Computed values

GGA-PBEsol gives a neutral Va_C center in C1 N1 Zr2 (R3̄m, no. 166) (28-atom supercell) a density of states within about 0.4 eV of the Fermi level of 0.271 states/eV per atom.
DFT-LDA gives a neutral Va_Sb center (site 2 of 3) in Bi1 Sb3 Se1 Te5 (Cm, no. 8) (pure-element reservoirs, 30-atom supercell) (remark: doubtful: it includes the strain energy of another functional's geometry) a defect formation energy of 2.15 eV.
GGA-PBE gives CrB-type CaSi (Cmcm) a volume of 23.8 Å³/atom. Measurements on it find a volume of 24.22 Å³/atom (diffraction).
PBE+D3(BJ) predicts that Mo1 S3 Se3 W2 (Cm, no. 8) has an energy of formation of -0.80 eV/atom.
GGA-PBE predicts that the (001) surface of La4Y2O9 (C2/m) (8.8 Å film) has an ionization energy of 4.91 eV.
GGA-PBE predicts that kyanite (Al₂SiO₅) (remark: doubtful: it includes the strain energy of another functional's geometry) has an energy of formation of -2.84 eV/atom. In the lab, it shows a formation enthalpy of -618.7 kcal/mol, or -3.354 eV/atom (kyanite, 298 K).
PBE+rVV10L gives the (110) facet of Pd (film 5.5 angstroms in thickness) a work function of 5.06 eV. As measured, it has a work function of 5.2 eV (single crystal, (110) face, photoemission).
GGA-PBEsol gives the (001) facet of Al1 N3 Sc2 (Immm, no. 71) (film 18.3 angstroms in thickness) a surface energy of 2.85 J/m2.
GGA-PBEsol gives the (112̄0) facet of Al1 As2 Au1 Li2 (R3m, no. 160) (film 8.5 angstroms in thickness) an electron affinity of 3.55 eV.
DFT-LDA predicts that the (010) facet of Mo2 Ta1 W1 (Cmm2, no. 35) (film 11.4 angstroms in thickness) has a density of states within about 0.2 eV of the Fermi level of 0.725 states/eV per atom.
DFT-LDA gives NaLiTaNbO6 (R3) an energy of mixing from NaLiNb2O6 and NaLiTa2O6 in the R3 structure of 0.913 meV/atom.
r2SCAN meta-GGA predicts that the (110) surface of TiTaGe2Si2 (F222) (4.2 Å film) has a density of states within about 0.2 eV of the Fermi level of 0.377 states/eV per atom.
GGA-PBEsol gives a Cd_Al center in Al1 As2 Ga2 P1 (Cm, no. 8) (with 16.7% cadmium and -1% equibiaxial strain parallel to (001) in the ordered crystal's frame) a lattice constant a of 12.98 Å, a lattice constant b of 3.916 Å, a lattice constant c of 5.682 Å, a mean distance from the doped site to its 4 nearest neighbours of 2.543 Å and a change in volume per atom of 0.867 %.
AM05 gives an O_N center in zinc-blende AlN (1 out of 27) (remark: doubtful) a net spin moment of the cell of 0.001 μB and a largest spin moment on one atom of 0.000 μB.
PET-MAD-S 1.6+D3(BJ) (machine-learned potential) predicts that a two-dimensional crystal of Ga1 In5 Se6 (Cm, no. 8) (thickness 1 layer) has an energy of formation of -0.60 eV/atom.
r2SCAN+rVV10 gives the (100) facet of polar orthorhombic ZrO₂ (film 5.3 angstroms in thickness) (remark: doubtful: the cells may differ in a second way, such as a distortion that only some of them made, so their differences needn't come from the stated change) an ionization energy of 7.66 eV.